At the r²SCAN+rVV10 level, tetragonal rubidium mercury iodide (RbHgI3) (P4/mmm) shows an average volume per atom of 39.1 Å³/atom.
At the DFT (r2SCAN) level, triclinic magnesium tin oxide (Mg6Sn7O20) (P-1) shows an average volume per atom of 11.4 Å³/atom.
At the r²SCAN+rVV10 level, monoclinic rubidium scandium sulfide (Rb3Sc8S12) (C2/m) shows a magnetic moment of 0.00 μB per atom.
According to DFT (r2SCAN), the rhombohedral intermetallic Y2Os3Ir(01-12) surface (R-3m) has a surface formation energy of 2.29 J m-2.
According to DFT (r2SCAN), NaCaSbO4 (P21/c) has a single-particle level of the hole polaron measured from the VBM of 2.41 eV and a STH binding energy of 1.06 eV.
According to DFT (r2SCAN), Ta2Ru3Cd4 (I4/mmm) has an E_f of -0.22 eV/atom.
According to DFT (r2SCAN), orthorhombic Ba3NTe (Imma) has a crystal density of 4.86 g/cc, a decomposition energy (negative if stable) of 29 meV per atom, an energy of cohesion of 3.81 eV/atom and a DOS at EF of 0.14 per eV per atom.
According to G0W0 with spin-orbit coupling, orthorhombic ordered In0.5Al0.5N (Pna21) has a theoretical band gap of 3.11 eV. Measurements on In0.5Al0.5N (alloy, wurtzite, P63mc) find an optical gap of 2.56 eV (film, sputtered on sapphire, degenerate n-type 10^20-10^21 cm-3, Burstein-Moss shifted).
According to r²SCANh, Sr32PbGe7N32 (C2) has a magnetic moment of 0.00 μB per atom.
According to DFT (r2SCAN), the tetragonal intermetallic CaCoGa5(1 1 2) surface (P4/mmm) (no spin) has an electron work function of 3.83 eV.
According to DFT (r2SCAN), Y6Cu23 (Fm-3m) has a crystal density of 7.55 g/cc, a decomposition energy (negative if stable) of 25 meV per atom, an energy of cohesion of 4.12 eV/atom and a DOS at EF of 0.56 per eV per atom.
According to DFT (r2SCAN), trigonal calcium hafnium nitride (CaHf2N3) (P-3m1) has a crystal density of 9.75 g/cc, an energy of cohesion of 6.72 eV/atom and a DOS at EF of 0.169 per eV per atom.
At the HSE06 with spin-orbit coupling where it matters, at 300 K level, chernovite-(Y) (yttrium orthoarsenate) shows an electron density-of-states effective mass (HSE06) of 0.47 m_e.
According to r²SCAN+rVV10, rhombohedral strontium gallium phosphide (SrGa2P2) (R-3m) has a crystal density of 4.34 g/cc, a decomposition energy (negative if stable) of 13 meV per atom and an energy of cohesion of 3.81 eV/atom.
According to r²SCAN+U+rVV10, a (0 0 1) slab of triclinic sodium copper chromium oxide (Na2CuCr2O8) (P-1) has an ionization potential of 6.59 eV.
According to hybrid DFT (HSE06), Zn2OSe (I-42d) has a magnetic moment of 0.00 μB per atom.
According to DFT (r2SCAN), tetragonal Cs4TeO5 (I4) has a decomposition energy (negative if stable) of -63 meV per atom.
According to DFT (r2SCAN), Cs8(N3)7(OH) (Pmm2) has an average volume per atom of 22.2 Å³/atom.
According to DFT (r2SCAN), tetragonal magnesium cobalt silicide (MgCoSi) (P4/nmm) has a modulus of rigidity of 66 GPa and an elastic modulus (E) of 166 GPa.
At the r²SCAN+rVV10 level, monoclinic zinc beryllium selenide (ZnBe4Se5) (C2) shows a magnetic moment of 0.00 μB per atom.
At the hybrid DFT (HSE06) level, monoclinic Cu3Ga3Si5P8S4 (C2) shows an average volume per atom of 18.9 Å³/atom.
According to r²SCAN+rVV10, hexagonal GaWO3(OH)3 (P63) has a theoretical band gap of 3.87 eV.
According to DFT (r2SCAN), tetragonal magnesium ditantalate (P42/mnm) has a theoretical minimum vertical gap between the valence and conduction bands of 3.43 eV. In experiments on it, the optical gap is 4.28 eV (at an unstated temperature, from the absorption edge in transmission, on a single crystal).
At the DFT (r2SCAN) level, hexagonal ScRh6SiAs3 (P-6m2) shows an average volume per atom of 14.9 Å³/atom.
According to r²SCAN+U, Mn2Si2O5(TeO3) (Cm) has a magnetic moment of 0.00 μB per atom.
According to r²SCANh, rhombohedral rubidium lanthanum gold sulfide (Rb3La2AuS4) (R-3m) has a theoretical minimum vertical gap between the valence and conduction bands of 3.07 eV, a theoretical band gap with SOC of 2.95 eV, a crystal density of 4.42 g/cc and a decomposition energy (negative if stable) of 25 meV per atom.
At the DFT (r2SCAN) level, a neutral K vacancy in K2Au3Te3 (P-62m) shows a vacancy-induced Δμ_tot of 0.00 μ_B.
At the hybrid DFT (HSE06) level, monoclinic calcium cobalt tantalum oxide (Ca2CoTaO6) (P21/c) shows a theoretical minimum vertical gap between the valence and conduction bands of 3.83 eV.
According to hybrid DFT (HSE06), La6Ti4TcSb6SiO36 (P3) has a theoretical band gap of 3.39 eV.
At the DFT (r2SCAN) level, the orthorhombic RaGe2O5(0 0 1) surface (Cmce) shows an ionisation energy I at the semilocal level of 4.62 eV and a semilocal electron affinity χ = E_vac − EC of 1.97 eV.
At the DFT (r2SCAN) level, NaSc6N2 (P-3m1) (remark: the magnetic order is undecided) shows a highest magnetic moment on any atom of 0.42 μ_B, a saturation magnetisation μ_0M_s of 0.00 T, a modulus of the electron spin polarization P(EF) of 0.00 % and a magnetic energy difference ΔE = E_other − EFM (lowest-energy other order) of -1 meV per magnetic atom.
At the DFT (r2SCAN) level, cubic intermetallic Co2BeAl (Fm-3m) shows a transport spin polarization (negative if minority spins dominate) of 0.00 %, a minimum directional plasma frequency of 5.87 eV, a free-carrier plasma frequency along the direction where it is highest of 5.87 eV, a ρλ figure of merit of 9.1 10⁻¹⁶ Ω m², a resistivity–mean free path product along the most favorable axis of 9.1 10⁻¹⁶ Ω m² and a (ρλ)_max (worst axis) of 9.1 10⁻¹⁶ Ω m².